{"formula": "ScGe2", "sg": "No. 63", "case": "-0.8% (001) biaxial strain", "experimental value": "unstrained ScGe2 (Cmcm): band gap 0 eV (a metal, no gap)", "xc": "HISS", "calculated VBM–CBM gap [eV]": 0.0}
{"formula": "TaO", "sg": "No. 119", "case": "fixed VO cell", "xc": "HISS", "calculated VBM–CBM gap [eV]": 0.0}
{"formula": "PtCuPTe2", "sg": "No. 36", "case": "+2% (100) biaxial strain", "xc": "PBEsol", "calculated VBM–CBM gap [eV]": 0.0}
{"formula": "Ba4CaTe5", "sg": "No. 166", "case": "+3% (0001) biaxial strain", "xc": "PBEsol", "calculated VBM–CBM gap [eV]": 1.3}
{"formula": "Nb3MoAs6", "sg": "No. 8", "xc": "r2SCAN+rVV10", "calculated VBM–CBM gap [eV]": 0.0}
{"formula": "NaLiMnS2", "sg": "No. 8", "xc": "HSE06", "calculated VBM–CBM gap [eV]": 3.6}
{"formula": "Zr2IrRu3", "sg": "R-3m", "case": "-0.75% biaxial strain in the (0001) plane", "xc": "rMS-RPBEl", "calculated VBM–CBM gap [eV]": 0.0}
{"formula": "GeSn3TeSe3", "sg": "No. 71", "xc": "LDA", "calculated VBM–CBM gap [eV]": 0.0}
{"formula": "PdSiS", "sg": "No. 29", "xc": "GW (G0W0 from r2SCAN)", "calculated VBM–CBM gap [eV]": 1.1}
{"formula": "Ag2CuSn2", "sg": "No. 12", "case": "fixed Ag2CuAl2 cell", "xc": "PBEsol", "calculated VBM–CBM gap [eV]": 0.0}
{"formula": "MnPtTe", "sg": "R3m", "case": "-1.5% uniaxial strain along [1-100]", "xc": "HSE06", "calculated VBM–CBM gap [eV]": 0.0}
{"formula": "C6HF2N3O6", "sg": "C2", "xc": "rVV10", "calculated VBM–CBM gap [eV]": 2.5}
{"formula": "MoZrSeTe3", "sg": "No. 156", "case": "+1.5% [11-20]/[0001] shear strain", "xc": "HSE06", "calculated VBM–CBM gap [eV]": 0.0}
{"formula": "Pb5HgS6", "sg": "C2/m", "xc": "vdW-DF2", "calculated VBM–CBM gap [eV]": 0.7}
{"formula": "C10Cl8", "sg": "P21/c", "xc": "r2SCAN+D3(BJ)", "calculated VBM–CBM gap [eV]": 2.3}
{"formula": "ScSiGeTaO8", "sg": "No. 119", "case": "+2.4% (001) biaxial strain", "xc": "B3LYP", "calculated VBM–CBM gap [eV]": 5.6}
{"formula": "Ti3Pt3Ge2Si", "sg": "No. 44", "case": "+1.6% (001) biaxial strain", "xc": "WC", "calculated VBM–CBM gap [eV]": 0.8}
{"formula": "Ga3Al2P4Sb", "sg": "No. 44", "case": "(001) in-plane biaxial strain of +4.5%, no out-of-plane cell relaxation", "xc": "GW (G0W0 from r2SCAN)", "calculated VBM–CBM gap [eV]": 1.5}
{"formula": "C18H14O2Se2", "sg": "P-1", "case": "at 1 GPa", "xc": "HSE06+D3(BJ)", "calculated VBM–CBM gap [eV]": 1.0}
{"formula": "BAl4P4As", "sg": "No. 82", "xc": "HSE06", "calculated VBM–CBM gap [eV]": 2.0}
{"formula": "Tl2PBi", "sg": "No. 122", "case": "+1.5% [001]/[110] shear strain", "xc": "HSE06", "calculated VBM–CBM gap [eV]": 0.0}
{"formula": "NpPd2Ge2", "sg": "I4/mmm", "xc": "HSE06", "calculated VBM–CBM gap [eV]": 0.0}
{"formula": "Hg7Cu", "sg": "I4/mmm", "xc": "HSE06", "calculated VBM–CBM gap [eV]": 0.0}
{"formula": "C26H8Br2F14N2O4", "sg": "No. 2", "case": "under 1 GPa", "xc": "r2SCAN+D3(BJ)", "calculated VBM–CBM gap [eV]": 1.9}